{"formula": "monoclinic Ru4IrRh3Co6", "sg": "Pm", "xc": "SevenNet-l3i5 (machine-learned potential)", "mean atomic volume [A^3/atom]": 12.9}
{"formula": "W2Ag4CuNi", "sg": "P4/nmm", "xc": "r²SCAN", "mean atomic volume [A^3/atom]": 15.2}
{"formula": "C4O2Se4", "sg": "P21/c", "xc": "r2SCAN+D3(BJ)-ATM", "mean atomic volume [A^3/atom]": 19.2}
{"formula": "orthorhombic IrCo5Ni", "sg": "Cmmm", "case": "ε_biax = +2% in the (100) plane", "xc": "r²SCAN", "remark": "doubtful", "mean atomic volume [A^3/atom]": 11.5}
{"formula": "triclinic Co9AgCu2", "sg": "P-1", "case": "P-1 atomic arrangement with 50% mixed pairs", "xc": "EAM (force field)", "mean atomic volume [A^3/atom]": 11.8}
{"formula": "orthorhombic Co5PdAl6", "sg": "Cmmm", "case": "+1% axial strain in the [010] direction", "xc": "PET-OMat-S (machine-learned potential)", "mean atomic volume [A^3/atom]": 12.2}
{"formula": "CuAgHgSiS4", "sg": "I-4", "xc": "r²SCAN", "mean atomic volume [A^3/atom]": 20.7}
{"formula": "trigonal NaPbLaBr6", "sg": "P3", "xc": "HSE06", "mean atomic volume [A^3/atom]": 29.3}
{"formula": "orthorhombic Li2InNiF8", "sg": "Cmmm", "case": "at p = 9 GPa", "xc": "PET-OMat-S (machine-learned potential)", "mean atomic volume [A^3/atom]": 10.4}
{"formula": "orthorhombic Ge4SPoTe2", "sg": "Fmm2", "xc": "PBEsol", "mean atomic volume [A^3/atom]": 25.6}
{"formula": "monoclinic Ta4MoRuC2N4", "sg": "Cm", "case": "ε_biax = +1.5% in the (001) plane", "xc": "AM05", "mean atomic volume [A^3/atom]": 11.4}
{"formula": "monoclinic SnGe4O5", "sg": "C2/m", "xc": "SevenNet-l3i5 (machine-learned potential)", "remark": "doubtful: it relaxed to a cell whose proportions differ from the given one's by over 8%", "mean atomic volume [A^3/atom]": 13.6}
{"formula": "rhombohedral InSbO2", "sg": "R-3m", "xc": "r²SCAN", "mean atomic volume [A^3/atom]": 16.0}
{"formula": "Sc3Cu2Ag3", "sg": "P-62m", "xc": "r²SCAN", "mean atomic volume [A^3/atom]": 18.0}
{"formula": "cubic BaCuZn3", "sg": "Pm-3m", "xc": "r²SCAN", "mean atomic volume [A^3/atom]": 21.8}
{"formula": "tetragonal PdPt4Ni3", "sg": "I4/mmm", "xc": "PBEsol", "mean atomic volume [A^3/atom]": 13.3}
{"formula": "monoclinic SrScAgTe3", "sg": "C2/m", "xc": "WC", "mean atomic volume [A^3/atom]": 29.2}
{"formula": "TaW3Se8", "sg": "Imm2", "xc": "r2SCAN+D3(BJ)", "mean atomic volume [A^3/atom]": 20.9}
{"formula": "MnGe2", "sg": "C2/m", "xc": "r²SCAN", "remark": "doubtful", "mean atomic volume [A^3/atom]": 14.5}
{"formula": "tetragonal Zn2SiSe4", "sg": "I-42d", "xc": "SevenNet-0 (machine-learned potential)", "mean atomic volume [A^3/atom]": 24.3}
{"formula": "monoclinic Mo3Ni2AgAl15", "sg": "Cm", "xc": "HSE06", "remark": "doubtful: the cell isn't fully relaxed", "mean atomic volume [A^3/atom]": 15.3}
{"formula": "monoclinic C4F12O5Sb2", "sg": "C2/c", "xc": "r2SCAN+D4", "mean atomic volume [A^3/atom]": 13.9, "experiment": "volume 14.76 Å³/atom (diffraction)"}
{"formula": "trigonal HfMn3Zn8", "sg": "P3m1", "xc": "PBEsol", "mean atomic volume [A^3/atom]": 14.0}
{"formula": "tetragonal Se (selenium)", "sg": "P4_2/mnm", "xc": "r2SCAN+D3(BJ)", "remark": "doubtful: the k-mesh, or the interpolation on it, may be too coarse", "mean atomic volume [A^3/atom]": 26.7, "experiment": "Se (P21/c): volume 29.25 Å³/atom (150 K, diffraction)"}
{"formula": "tetragonal Ba2AuAg3Pb4", "sg": "P-4m2", "xc": "r²SCAN", "mean atomic volume [A^3/atom]": 28.7}
{"formula": "tetragonal LaNi2S4", "sg": "I4_1/a", "case": "spins antiparallel between neighbouring (001) planes", "xc": "PBEsol", "mean atomic volume [A^3/atom]": 18.5}
{"formula": "rhombohedral Mg7S5Se2", "sg": "R-3m", "case": "ε_biax = -2.4% in the (0001) plane", "xc": "HSE06", "mean atomic volume [A^3/atom]": 17.6}
{"formula": "monoclinic BaSnO3 (barium stannate)", "sg": "P2_1/m", "xc": "PET-OMAD-S (machine-learned potential)", "mean atomic volume [A^3/atom]": 20.9, "experiment": "BaSnO3 (Pm-3m): volume 13.87 Å³/atom (diffraction)"}
{"formula": "hexagonal Pt5Si", "sg": "P-62m", "xc": "PET-OMat-S (machine-learned potential)", "mean atomic volume [A^3/atom]": 15.2}
{"formula": "rhombohedral Hg3ZnSTe3", "sg": "R3m", "xc": "MACE-MPA-0 (machine-learned potential)", "mean atomic volume [A^3/atom]": 32.8}
{"formula": "Ti3MoPd2", "sg": "P-3m1", "xc": "EAM (force field)", "mean atomic volume [A^3/atom]": 16.9}
{"formula": "orthorhombic La4Ge2SSe", "sg": "Imma", "case": "Imma atomic arrangement with 62% mixed pairs", "xc": "r²SCAN", "mean atomic volume [A^3/atom]": 29.1}